compound, symmetry, case, method, remark, result, measured
(010) C1 N3 Nb2 V2 surface, "Cm, No. 8", d_slab = 4.6 Å, revPBE, -, theoretical energy band gap 0.00 eV, -
Mo1 S4 Ta1, "P-6m2, No. 187", "V_Mo^{0}, 24-atom supercell", PBE+D3(BJ), -, mean outward relaxation of the nearest neighbours around the defect 0.040 Å; largest displacement magnitude among host-lattice atoms 0.058 Å, -
Ga4Al2N3P3, P3m1, "S substituting for P (site 1 of 3), 1 in 9", DFT-LDA, -, theoretical E_LUMO − E_HOMO 0.000 eV, -
(11-20) Bi1 Lu2 Pt2 Sb1 surface, "R3m, No. 160", d_slab = 4.6 Å, DFT (PBE), doubtful, density of states within about 0.2 eV of the Fermi energy 0.099 states/eV per atom, -
Hf2 Te8 Ti1 Zr1, "P2/m, No. 10", -, DFT (PBE), doubtful: it includes the strain energy of another functional's geometry, enthalpy of formation -0.78 eV atom⁻¹, -
O4 S1 Te1 Zn6, "Cm, No. 8", -, DFT (PBE), -, "mh* (harmonic average over directions) 2.117 m₀; energy of mixing ΔE_mix (reference states: Zn3SO2 and Zn3TeO2, both in space group Cmc21) 10.94 meV per atom", -
orthorhombic NiGe, Pnma, -, WC, doubtful: it includes the strain energy of another functional's geometry, enthalpy of formation -0.35 eV atom⁻¹, -
orthorhombic GeS, -, "isolated sheet, 2-layer-thick film", DFT-LDA, -, energy of cleavage 0.54 J/m^2, -
Y2ScAlN4, R3m, -, DFT (PBE), -, cell volume per atom 12.4 Å^3/atom, -
S1 Se1 W1, "R3m, No. 160", "isolated sheet, 3-layer-thick film", SCAN, doubtful, E_vac − E_CBM 3.37 eV, -
(110) Ge1 Pt1 Zr1 surface, "F-43m, No. 216", d_slab = 10.8 Å, r2SCAN meta-GGA, doubtful: it includes the strain energy of another functional's geometry, γ_surf 2.08 J/m^2, -
Cl10 Sc7, "C2/m, No. 12", "V_Sc^{0} (site 3 of 4), 51-atom host supercell, Cl-rich regime", r2SCAN meta-GGA, -, E_form -3.19 eV, -
(001) Ag1 Ba1 O2 surface, "Cmcm, No. 63", d_slab = 6.6 Å, rev-vdW-DF2, -, density of states within about 0.2 eV of the Fermi energy 0.431 states/eV per atom, -
HfSSe, P3m1, "sheet, 3 layers", optB88-vdW, -, energy of cleavage 0.37 J/m^2, -
(10-10) hexagonal diamond Si surface, "P63/mmc, No. 194", 9.9 Å thick hydrogen-passivated film, PW91, -, theoretical energy band gap 0.82 eV, "bulk Si (4-layer polytype, P63/mmc): band gap = 1.2 eV (optical transmission)"
O8 Si3 Ti1, "P-4, No. 81", -, DFT (PBEsol), -, cell volume per atom 17.4 Å^3/atom, -
Mo1 Se4 Ta1, "Cm, No. 8", -, SevenNet-l3i5 (machine-learned potential), doubtful: it includes the strain energy of another functional's geometry, enthalpy of formation -0.72 eV atom⁻¹, -
hexagonal Ag2O, -, "Cd_Ag, 1/18 substitution", r2SCAN meta-GGA, -, lattice parameter a 3.180 Å; unit-cell edge length c 4.907 Å; average distance from the dopant site to its 3 nearest neighbors 2.238 Å; change in cell volume per atom 0.700 %, -
(110) zinc-blende GaBi surface, "F-43m, No. 216", d_slab = 11.4 Å, DFT (PBE), -, mean nearest-neighbour (NN) spacing 2.779 Å; film thickness (nucleus to nucleus) 9.656 Å; shortest interatomic contact 2.760 Å, -
O8 Si1 Ti1 Zr2, "C2/m, No. 12", -, DFT (PBE), -, mean Zr–neighbor distance (6 nearest neighbors) 2.095 Å, -
Cd2 S3 Se1 Zn2, "Cm, No. 8", -, optB88-vdW, -, cell volume per atom 24.0 Å^3/atom, -
Cd2HgSe3, P3m1, -, DFT (PBEsol), -, lattice parameter a 4.323 Å; unit-cell edge length c 10.57 Å, -
(001) ordered Si0.5Ge0.5 surface, "C2/c, No. 15", 7.2 Å thick hydrogen-passivated film, DFT-LDA, -, E_vac − E_CBM 3.48 eV, -
Co1 Cu1, "P-6m2, No. 187", -, vdW-DF-cx, -, magnetic moment 0.81 μB/atom, -